First-principles data

compound & space group & case & method & remark & result & experimental value \\
\hline
trigonal Ba$_{3}$SrRh$_{2}$O$_{9}$ & P$\bar{3}$m1, No. 164 & P = 1.5 GPa & DFT-r2SCAN & - & near-Fermi-level density of states (DOS, window half-width ≈ 0.4 eV) 0.333 states/eV per atom; spin polarization near the Fermi level -92.62 %; max. atomic spin moment m$_{s}$ 1.105 μB & - \\
Mg2ZnCdO4 & C2/m & on the lattice of Mg2ZnGeO4 & WC & - & calculated VBM–CBM gap 1.86 eV & - \\
monoclinic C$_{12}$H$_{16}$CdN$_{2}$S$_{8}$ & C2/m, No. 12 & - & PET-OMAD-S+D3(BJ) (machine-learned potential) & - & formation energy per atom -0.04 eV/atom & - \\
tetragonal Na$_{2}$ZnSnSe$_{4}$ & I$\bar{4}$2m, No. 121 & 33% unlike-species pairs, I$\bar{4}$2m ordering & DFT-PBEsol & - & formation energy per atom -0.67 eV/atom & - \\
MgCdHgSe3 & C2221 & - & DFT-PBEsol & - & polycrystalline shear wave velocity 1.606 km s⁻¹; θ$_{D}$^el 177.9 K & - \\
hexagonal RhCo$_{6}$Pt & P$\bar{6}$m2, No. 187 & - & PBEsol+SOC & - & net magnetic moment μ 1.40 μB per atom & - \\
monoclinic C$_{5}$FeO$_{5}$ & C2/c, No. 15 & - & r²SCAN+rVV10 & - & electron effective mass m* 3.68 mₑ & - \\
monoclinic C$_{4}$H$_{3}$ClN$_{2}$ & P2$_{1}$/c, No. 14 & - & rVV10 & - & mean atomic volume 11.4 Å³/atom & - \\
tetragonal Mg$_{2}$SiTe$_{4}$ & I$\bar{4}$2m, No. 121 & - & SevenNet-l3i5+D3(BJ) (machine-learned potential) & - & elastic modulus C$_{44}$ 17.96 GPa; Poisson's ratio ν$_{H}$ in the Hill approximation 0.343; aggregate compressional wave velocity V$_{P}$ 3.047 km s⁻¹; polycrystalline shear wave velocity 1.490 km s⁻¹; θ$_{D}$^el 155.4 K & - \\
monoclinic Ti$_{2}$V$_{2}$Si$_{2}$C & Cm, No. 8 & P = 12 GPa & MS1 & - & near-Fermi-level density of states (DOS, window half-width ≈ 0.2 eV) 0.577 states/eV per atom & - \\
monoclinic BaCaAl$_{4}$O$_{8}$ & Pm, No. 6 & -2.25% equibiaxial strain in (100) & DFT-PBEsol & doubtful: two programs disagree under PBEsol & strain energy E$_{s}$ 10.94 meV/atom & - \\
PtHg8 & I4/mmm & - & DFT (LDA) & - & near-Fermi-level density of states (DOS, window half-width ≈ 0.2 eV) 0.452 states/eV per atom & - \\
Sc4Ag2MgAl & R-3m & +2.25% uniaxial strain along [11-20] & PET-OMat-S (machine-learned potential) & - & strain energy E$_{s}$ 2.417 meV/atom; axial stress under uniaxial loading (tensile positive) 1.706 GPa & - \\
BaCdPt & P4/nmm & +2.4% biaxial strain in the (001) plane & AM05 & - & near-Fermi-level density of states (DOS, window half-width ≈ 0.2 eV) 0.289 states/eV per atom & - \\
Ba2SrZr2PbO9 & P-3m1 & - & SCAN & doubtful: it includes the strain energy of another functional's geometry & formation energy per atom -3.08 eV/atom & - \\
trigonal Hf$_{2}$Mn$_{4}$Al$_{3}$ & P$\bar{3}$m1, No. 164 & spin polarization neglected & DFT-PBEsol & - & near-Fermi-level density of states (DOS, window half-width ≈ 0.4 eV) 1.264 states/eV per atom; total energy relative to the ferromagnetically initialized calculation 88.40 meV per Mn atom & - \\
trigonal Mo$_{3}$VS$_{2}$Se$_{6}$ & P3m1, No. 156 & - & r²SCAN+rVV10 & - & near-Fermi-level density of states (DOS, window half-width ≈ 0.4 eV) 0.499 states/eV per atom; spin polarization near the Fermi level 16.73 %; max. atomic spin moment m$_{s}$ 1.149 μB & - \\
C3H6N8 & P-1 & +2% biaxial strain in the (001) plane & r²SCAN+D4 & - & mean atomic volume 8.6 Å³/atom & unstrained C3H6N8 (P-1): volume 8.57 Å³/atom (150 K, diffraction) \\
orthorhombic AgAlSe$_{2}$ & Amm2, No. 38 & - & DFT-HSE06 & - & near-Fermi-level density of states (DOS, window half-width ≈ 0.4 eV) 0.076 states/eV per atom & - \\
monoclinic K$_{4}$Ag$_{3}$AuZr$_{2}$S$_{8}$ & C2, No. 5 & uniaxial [001] strain of +0.8% & DFT-HSE06 & - & electron effective mass m* 0.39 mₑ & - \\
rhombohedral Ga$_{2}$Al$_{5}$P$_{7}$ & R3m, No. 160 & uniaxial strain ∥ [11$\bar{2}$0]: +2%, transverse dimensions constant & SevenNet-l3i5+D3(BJ) (machine-learned potential) & - & strain energy E$_{s}$ 3.851 meV/atom; axial stress under uniaxial loading (tensile positive) 3.011 GPa & - \\
Sr2MgCl6 & C2/m & - & PET-MAD-S 1.6+D3(BJ) (machine-learned potential) & - & Hill-averaged shear modulus G$_{H}$ 16.03 GPa; Hill-averaged Young's modulus 40.79 GPa; Poisson's ratio ν$_{H}$ in the Hill approximation 0.272 & - \\
cubic MnRhZn$_{6}$ & Fm$\bar{3}$m, No. 225 & - & MACE-MPA-0 (machine-learned potential) & - & bulk modulus B 112 GPa & - \\
monoclinic TlCuTiTe$_{3}$ & P2$_{1}$/m, No. 11 & - & PET-OMAD-S (machine-learned potential) & - & mean atomic volume 26.1 Å³/atom & - \\
Ba2AsH & P4/nmm & - & r²SCANh & - & mean atomic volume 28.7 Å³/atom & - \\
rhombohedral Sr$_{3}$Rh$_{7}$Cu$_{2}$ & R$\bar{3}$m, No. 166 & - & DFT-HSE06 & - & mean atomic volume 17.7 Å³/atom & - \\
cubic Zr$_{6}$AgAu & Pm$\bar{3}$, No. 200 & - & DFT (LDA) & doubtful: it includes the strain energy of another functional's geometry & formation energy per atom -0.22 eV/atom & - \\
MoMnCo6 & P-6m2 & - & DFT-HSE06 & - & net magnetic moment μ 2.06 μB per atom & - \\
orthorhombic HgMg$_{2}$SeTe$_{2}$ & C222, No. 21 & - & DFT-r2SCAN & - & mean atomic volume 28.4 Å³/atom & - \\
monoclinic Ba$_{2}$BiAsO$_{2}$Te$_{3}$ & Cm, No. 8 & - & DFT-r2SCAN & doubtful & electron effective mass m* 0.40 mₑ & - \\
tetragonal GaS & I4/mmm, No. 139 & - & PET-OMat-S (machine-learned potential) & - & mean atomic volume 18.4 Å³/atom & GaS (P63/mmc): volume 21.57 Å³/atom (diffraction) \\
C16H10ZnN4S4 & C2 & - & rVV10 & - & formation energy per atom -0.05 eV/atom & - \\